First-principles data

| Crystal | Space group | Case | lab value | Functional | Atomic volume [Å³/atom] |
|---|---|---|---|---|---|
| ZrSi7C8 | No. 156 | - | - | DFT-PBEsol | 11.0 |
| ramsdellite MnO2 | Pnma | +1.5% biaxial strain in the (001) plane | unstrained MnO2 (Pnma): volume 9.96 Å³/atom (diffraction) | DFT-PBE | 10.3 |
| MgZnHgTe3 | No. 44 | (001) biaxial strain, ε = -2% | - | DFT-PBEsol | 31.3 |
| PbZrS3 | No. 160 | - | PbZrS3 (Pnma): volume 23.63 Å³/atom (diffraction) | optB88-vdW | 25.5 |